First-principles data

With HISS+SOC, we obtain for OP$_{2}$Zr$_{2}$ in No. 12 (under biaxial strain of -1% in the (100) plane) an atomic volume of 19 A^3/atom. Calculations on cobalt disilicide in No. 140 with PET-OMAD-S (machine-learned potential) yield an atomic volume of 12 A^3/atom. As measured, CoSi2 (Fm-3m) has a volume of 12.87 Å³/atom (diffraction). With r²SCAN, we obtain for AgAuInY$_{3}$ in No. 139 an atomic volume of 24 A^3/atom. With PBEsol, we obtain for CV$_{2}$ in No. 164 (under uniaxial strain of +1% in the [0001] direction) an atomic volume of 11 A^3/atom. Measurements on unstrained CV2 (Pbcn) find a volume of 10.99 Å³/atom (diffraction). Calculations on MgY2Rh in P4/mmm with LAK yield an atomic volume of 25 A^3/atom. Calculations on C$_{3}$NbTa$_{2}$ in No. 12 with PET-OMAD-S (machine-learned potential) yield an atomic volume of 11 A^3/atom. Calculations on ordered AlP$_{0.5}$As$_{0.5}$ in No. 115 (under 8 GPa pressure) with r²SCAN yield an atomic volume of 20 A^3/atom. With SevenNet-0 (machine-learned potential), we obtain for AuSc$_{2}$Si$_{2}$Zn in No. 187 an atomic volume of 18 A^3/atom. Calculations on InTi$_{2}$W in No. 123 (under uniaxial strain of +2% in the [110] direction) with r²SCAN yield an atomic volume of 18 A^3/atom. With r²SCAN+D3(BJ)-ATM, we obtain for ordered InSe$_{0.75}$S$_{0.25}$ in No. 160 (under uniaxial strain of -1% in the [11$\bar{2}$0] direction) an atomic volume of 29 A^3/atom. With PBEsol, we obtain for In2GaAlSe4 in C2 an atomic volume of 27 A^3/atom. Calculations on CGe$_{4}$Si in No. 156 with r²SCAN yield an atomic volume of 19 A^3/atom. With PBEsol, we obtain for La2NbAsO8 in I-4m2 (-1% biaxial strain in the (100) plane) an atomic volume of 15 A^3/atom. With PBEsol+D3(BJ), we obtain for rhombohedral Ba$_{2}$BiO$_{6}$Sb (under biaxial strain of +1% in the (0001) plane) an atomic volume of 16 A^3/atom. When unstrained Ba2BiO6Sb (R-3) is measured, the volume is 15.66 Å³/atom (diffraction). Calculations on LiZrPdGa in F-43m with PBEsol yield an atomic volume of 15 A^3/atom. With rVV10, we obtain for NbS$_{3}$SeTa in No. 156 an atomic volume of 21 A^3/atom. Calculations on CdH4O2Br2 in C2/m with SevenNet-0 (machine-learned potential) yield an atomic volume of 18 A^3/atom. With r²SCAN, we obtain for KH3N3C3O3Cl in R3m an atomic volume of 16 A^3/atom. With r²SCAN, we obtain for ordered ZnS$_{0.875}$Se$_{0.125}$ in No. 156 an atomic volume of 20 A^3/atom. With PBEsol, we obtain for InTiZr$_{2}$ in No. 123 an atomic volume of 21 A^3/atom. With PBEsol, we obtain for S$_{5}$Sn$_{4}$ in No. 87 (under biaxial strain of -1.2% in the (110) plane) an atomic volume of 24 A^3/atom. With r²SCAN+rVV10, we obtain for manganese gallium nitride in No. 221 an atomic volume of 12 A^3/atom. In experiments on it, the volume is 11.85 Å³/atom (diffraction). Calculations on tin selenide in No. 42 (under 2 GPa pressure) with rVV10 yield an atomic volume of 28 A^3/atom. Experimentally, SnSe (Fm-3m) at ambient pressure has a volume of 27.27 Å³/atom (diffraction). Calculations on Al$_{2}$GaGeLa$_{2}$ in No. 187 (under biaxial strain of -0.5% in the (0001) plane) with PBEsol yield an atomic volume of 23 A^3/atom. Calculations on ordered IrIn$_{0.5}$Al$_{0.5}$ in No. 123 with r²SCAN yield an atomic volume of 15 A^3/atom. With PET-MAD-S 1.6 (machine-learned potential), we obtain for F$_{6}$LiV in No. 12 an atomic volume of 13 A^3/atom. Calculations on Ba$_{3}$O$_{8}$Sb$_{2}$ in No. 166 with LDA yield an atomic volume of 17 A^3/atom. With r²SCAN+rVV10, we obtain for MoTe$_{4}$V in No. 187 an atomic volume of 26 A^3/atom. With PBEsol, we obtain for zinc-blende SiGe in F-43m (+3.6% biaxial strain in the (111) plane) an atomic volume of 22 A^3/atom. Calculations on BaCl$_{6}$Si in No. 225 with LDA yield an atomic volume of 34 A^3/atom. Calculations on NbRb$_{3}$SeTe$_{3}$ in No. 160 (under biaxial strain of +2.4% in the (0001) plane) with r²SCAN yield an atomic volume of 44 A^3/atom. With PET-OMat-S (machine-learned potential), we obtain for AlGa$_{2}$PdSr$_{2}$ in No. 187 an atomic volume of 26 A^3/atom.